Computed values

Compound, Space group, System, Method, Remark, Result, measured
Pb3MgS3Se, P1, -, AM05, -, calculated largest eigenvalue gap in the neighborhood of the Fermi level 0.828 eV; calculated electronic gap between occupied and empty levels 0.828 eV, -
MoW4S6Te4, -, "S-site Br (site 2 of 6) in a sheet, 1 in 18", HSE06, doubtful, calculated largest eigenvalue gap in the neighborhood of the Fermi level 1.024 eV; total magnetization of the cell 1 μB; highest spin moment of any atom 0.656 μB, -
YOCl, R-3m, "O-site S, 1 in 8", TASK, -, calculated largest eigenvalue gap in the neighborhood of the Fermi level 4.760 eV; calculated electronic gap between occupied and empty levels 4.760 eV, -
Y2BaO4, Cmcm, "neutral interstitial H atom, 28-atom cell", r2SCAN+D3(BJ), -, calculated largest eigenvalue gap in the neighborhood of the Fermi level 3.270 eV; calculated electronic gap between occupied and empty levels 0.000 eV, -
M-type TaGdO4, -, "Ta-site Rh, 1 in 4", DSH, doubtful, calculated largest eigenvalue gap in the neighborhood of the Fermi level 2.811 eV, -
CaC2N2S2, P-1, "Ca-site Pb, 1 in 6", HISS, -, calculated largest eigenvalue gap in the neighborhood of the Fermi level 4.632 eV; calculated electronic gap between occupied and empty levels 4.632 eV, -
HfCr2CaO6, R3, "Cr-site Ni (site 1 of 2), 1 in 8", r2SCAN, -, calculated largest eigenvalue gap in the neighborhood of the Fermi level 2.188 eV; calculated electronic gap between occupied and empty levels 0.000 eV, -
AgAlTe2, I-42d, -, WC, -, calculated largest eigenvalue gap in the neighborhood of the Fermi level 1.052 eV; calculated electronic gap between occupied and empty levels 1.052 eV, "band gap 2.27 eV (300 K, room-temperature measurement quoted from Tell et al.)"